First-principles data

Within HSE12, Si at the Sb position in Ba₂Mg₄Sn₃Sb (P4̄m2, #115) (1 in 4) (remark: doubtful) is found to have a density of states within about 0.4 eV of the Fermi energy of 0.199 states/eV per atom. Within r2SCAN+SOC, the RbK₂P (110) surface (Fm3̄m, #225) (11.2 Å film) is found to have a surface energy per unit area of 0.31 J/m2. Within r²SCAN, neutral antisite Ru on the Co sublattice in ZrRuCo₂B (P4/mmm, #123) (30-atom cell) is found to have an average outward breathing displacement of the defect's nearest neighbours of 0.094 Å and a greatest distance moved by any host atom of 0.094 Å. Mo at the Ru position (site 2 of 3) in Ru₅NiAl₆ (P4/mmm, #123) (1 in 20) was studied in r2SCAN+rVV10+SOC, where its density of states within about 0.4 eV of the Fermi energy equals 0.565 states/eV per atom. Within MACE-MPA-0 (machine-learned potential), AlGaNb₂O₈ (P1̄, #2) is found to have a volume per atom of 10.8 Å³ per atom. Within r2SCAN+D3(BJ)-ATM+SOC, Li substituting for Zn in Ag2Zn2Sn (P4/mbm) (1 in 12) is found to have a density of states within about 0.4 eV of the Fermi energy of 0.274 states/eV per atom. the TaMnGe (101̄0) surface (P6̄2m, #189) (5.6 Å film) was studied in HSE12s (remark: doubtful: it includes the strain energy of another functional's geometry), where its surface energy per unit area equals 2.42 J/m2. A neutral O monovacancy (site 1 of 4) in In₃GeO₆ (Cmc2₁, #36) (40-atom cell, from the pure elements) was studied in r²SCAN, where its formation energy E_f equals 2.87 eV. A neutral Lu monovacancy in LuVNO (P4/mmm, #123) (32-atom cell) was studied in MS-PBEl, where its total magnetic moment per cell equals 3 μ_B and its largest single-site spin moment (m_max) equals 2.459 μ_B. CaIn₃Bi₂ (C2/c, #15) was studied in PBEsol, where its closest atom–atom distance equals 3.083 Å. Within mBEEF, a sheet of ZrBrCl (P21/m) (1 layer) is found to have an electron affinity χ of 4.18 eV. The (100) surface of K2TlPO4 (Imm2) (8.5 Å film) was studied in PBEsol, where its surface energy per unit area equals 0.45 J/m2. Within SevenNet-l3i5 (machine-learned potential), VPd₃ (P6₃/mmc, #194) is found to have an incompressibility of 170 GPa. In experiments on VPd3 (I4/mmm), the bulk modulus is 180.3 GPa (ultrasonic sound velocities at 10 MHz). YGeS (I4/mmm, #139) was studied in HSE06, where its density of states within about 0.2 eV of the Fermi energy equals 0.282 states/eV per atom. Within LDA+U, neutral antisite vanadium on the Fe sublattice in iron orthovanadate (FeVO₄) (I4̄m2, #119) (24-atom cell) is found to have a total magnetic moment per cell of 5.001 μ_B and a largest single-site spin moment (m_max) of 4.105 μ_B. Within PBEsol, the ScHfRhCo (110) surface (F4̄3m, #216) (8.9 Å film) is found to have a magnetic moment per atom of 0.00 μB per atom. Within LDA, the Li₂NbF₆ (112̄0) surface (P3̄1m, #162) (9.9 Å film) (remark: doubtful: it includes the strain energy of another functional's geometry) is found to have a surface energy per unit area of 1.25 J/m2. Co2PtPd (P4/nmm) was studied in r²SCAN, where its density of states within about 0.2 eV of the Fermi energy equals 0.707 states/eV per atom, its spin polarisation of the electronic states near the Fermi level equals -59.50 % and its largest single-site spin moment (m_max) equals 2.169 μ_B. Within r²SCAN, MnRhP (P6̄2m, #189) is found to have a lattice parameter a of 6.225 Å and a cell parameter along the c axis of 3.583 Å. In the lab, it shows a = 6.223, c = 3.585 Å (X-ray diffraction). the Ti₂SnO₆ (112̄0) surface (P3̄1m, #162) (10.0 Å film) was studied in LDA, where its electron affinity χ equals 5.56 eV. Within BEEF-vdW, Cu at the Pt position in Zr₂PtSi₂ (P4/mbm, #127) (1 in 6) is found to have a substitutional energy of 1.73 eV. the Ag₄Cu (100) surface (C2/m, #12) (9.4 Å film) was studied in HSE06 (remark: doubtful: it includes the strain energy of another functional's geometry), where its surface energy per unit area equals 0.98 J/m2. The (100) facet of silver aluminum ditelluride (AgAlTe₂) (Pmn2₁, #31) (8.8 Å film) was studied in PBEsol, where its electron affinity χ equals 4.08 eV. SiGe₇ (Cm, #8) was studied in GFN1-xTB (tight binding), where its density of states within about 0.4 eV of the Fermi energy equals 0.092 states/eV per atom and its enthalpy of mixing ΔH_mix with respect to pure P63/mmc silicon and P63/mmc germanium equals -18.31 meV per atom. A two-dimensional (2D) nanosheet of YFeF₆ was studied in r²SCAN, where its electron affinity χ equals 5.99 eV. Mg₅ZnGeO₈ (Immm, #71) was studied in PBEsol, where its mean high-frequency relative permittivity equals 3.363 and its isotropically averaged refractive index n(λ → ∞) equals 1.834. Within PBEsol+U, the Ag₂CrO₂ (101̄0) surface (P3̄m1, #164) (10.1 Å film) is found to have a workfunction of 4.84 eV. Within HSE06, CdGaNO (Pca21) is found to have a formation energy of -0.80 eV per atom. Within PET-OMat-S (machine-learned potential), FeRu₃CoNi₂ (Amm2, #38) is found to have a VRH shear modulus G of 117.0 GPa, a VRH Young's modulus of 290.1 GPa, a maximum zone-centre phonon frequency ω_max of the modelled cell of 261.0 cm-1, a Voigt-Reuss-Hill Poisson ratio ν_VRH of 0.240, a longitudinal sound speed in the polycrystalline material of 5.715 km/s and a vt (polycrystal) of 3.343 km/s. the Pb₃SnS₄ (010) surface (C2/m, #12) (8.3 Å film) was studied in r²SCAN, where its mean nearest-neighbour (NN) spacing equals 2.687 Å, its film thickness measured between the outermost atomic centers equals 6.627 Å and its closest atom–atom distance equals 2.598 Å. Se substituting for I in Cs2TeI6 (Fm-3m) (1 in 24) was studied in PBEsol, where its computed width of the largest electronic gap close to EF equals 0.968 eV and its computed energy gap between occupied and unoccupied states equals 0.000 eV. As measured, undoped Cs2TeI6 (Fm-3m) has an optical gap of 1.5 eV (powder, 300 K, UV-visible absorption onset). Within PBEsol, NbVMo2 (Fm-3m) is found to have a stiffness matrix element C44 of 62.65 GPa, a Voigt-Reuss-Hill Poisson ratio ν_VRH of 0.343, a longitudinal sound speed in the polycrystalline material of 6.128 km/s, a vt (polycrystal) of 2.997 km/s and a θD from elastic constants of 404.9 K.